First-principles data

| compound | symmetry | method | remark | ΔH$_{f}$ [eV per atom] | experimental value |
|---|---|---|---|---|---|
| orthorhombic CuNCO | Cmcm, no. 63 | r2SCAN+D4 | - | 0.32 | - |
| cubic Ga$_{2}$O$_{3}$ | Ia$\bar{3}$, no. 206 | OFR2 | - | -1.93 | Ga2O3 (β, monoclinic, C2/m): formation enthalpy = -1089.1 kJ/mol |
| tetragonal In$_{4}$PAs$_{2}$Sb | P$\bar{4}$2m, no. 111 | DFT (PBEsol) | - | -0.14 | - |
| tetragonal Mg$_{2}$LaNbO$_{6}$ | I4/m, no. 87 | vdW-DF | doubtful: it includes the strain energy of another functional's geometry | -2.64 | - |
| fluorite-type PtAl2 | Fm-3m | DFT (PBEsol) | - | -0.87 | formation enthalpy = -252 kJ/mol (quoted from the de Boer and Pretorius compilations) |
| trigonal ZrWSe$_{2}$Te$_{2}$ | P3m1, no. 156 | r2SCAN+rVV10 | - | -0.64 | - |
| cubic NbCd$_{3}$ | Pm$\bar{3}$m, no. 221 | MACE-MPA-0 (machine-learned potential) | - | 0.15 | - |
| rhombohedral CoPtNiSi3 | R3m, no. 160 | hybrid DFT (HSE06) | - | -0.29 | - |
| trigonal Be$_{3}$Zn$_{5}$S$_{7}$Se | P3m1, no. 156 | optB88-vdW | doubtful: it includes the strain energy of another functional's geometry | -0.99 | - |
| orthorhombic GaAlAsSb | Pmc2$_{1}$, no. 26 | PET-OMAD-S (machine-learned potential) | - | -0.22 | - |
| orthorhombic Mg$_{3}$Y$_{6}$Al$_{2}$In | Immm, no. 71 | DFT-LDA | doubtful: it includes the strain energy of another functional's geometry | -0.33 | - |
| triclinic KAgCaSeS | P$\bar{1}$, no. 2 | PET-MAD-S 1.6 (machine-learned potential) | - | -1.32 | - |
| hexagonal NbNi$_{6}$Si | P$\bar{6}$m2, no. 187 | SevenNet-l3i5 (machine-learned potential) | - | -0.29 | - |
| tetragonal SrPtZnAl$_{2}$ | I4mm, no. 107 | DFT (PBEsol) | - | -0.62 | - |
| tetragonal RbScF$_{2}$BrCl | I4/mmm, no. 139 | DFT (PBEsol) | - | -2.88 | - |
| tetragonal AgBS$_{2}$ | I$\bar{4}$2d, no. 122 | PBEsol+D3(BJ) | doubtful: it includes the strain energy of another functional's geometry | -0.43 | - |
| Sn3S2I2 | C2/m | DFT (r2SCAN) | doubtful: it includes the strain energy of another functional's geometry | -0.54 | - |
| monoclinic BaRaPdO$_{3}$ | C2/c, no. 15 | r2SCAN+rVV10 | - | -2.18 | - |
| rhombohedral HfPtS$_{2}$ | R$\bar{3}$m, no. 166 | SOGGA | - | -0.84 | - |
| tetragonal Sc$_{2}$InAlN$_{4}$ | P4mm, no. 99 | hybrid DFT (HSE06) | - | -1.19 | - |
| trigonal Hf$_{2}$NbSe$_{2}$Te$_{4}$ | P3m1, no. 156 | TM | doubtful: it includes the strain energy of another functional's geometry | -0.89 | - |
| monoclinic W$_{2}$Se$_{2}$STe | Cm, no. 8 | SCAN | doubtful: it includes the strain energy of another functional's geometry | -0.45 | - |
| tetragonal Y$_{2}$PtCu | P4/mmm, no. 123 | DFT (r2SCAN) | - | -0.79 | - |
| rhombohedral HfZrSnSe$_{6}$ | R3, no. 146 | revTPSS | doubtful: it includes the strain energy of another functional's geometry | -1.01 | - |
| rhombohedral Al$_{3}$B$_{2}$N$_{4}$Sb | R3m, no. 160 | DFT (PBEsol) | - | -0.69 | - |
| tetragonal Hf$_{2}$NbAg | P4/mmm, no. 123 | PET-MAD-S 1.6 (machine-learned potential) | - | -0.01 | - |
| hexagonal Ag$_{2}$B | P6$_{3}$/mmc, no. 194 | DFT-LDA | - | 0.71 | - |
| TaNb2Si2C5 | P3m1 | hybrid DFT (HSE06) | - | -0.03 | - |
| orthorhombic LaCuO$_{3}$ | Ama2, no. 40 | SevenNet-l3i5 (machine-learned potential) | - | -2.04 | - |
| rhombohedral Sr$_{2}$PtPd$_{3}$ | R$\bar{3}$m, no. 166 | hybrid DFT (HSE06) | - | -0.80 | - |
| monoclinic Sc$_{3}$AsS$_{2}$Se$_{4}$ | Cm, no. 8 | DFT-LDA | - | -1.47 | - |
| trigonal NaFeO$_{6}$Br | P312, no. 149 | hybrid DFT (HSE06) | - | -0.43 | - |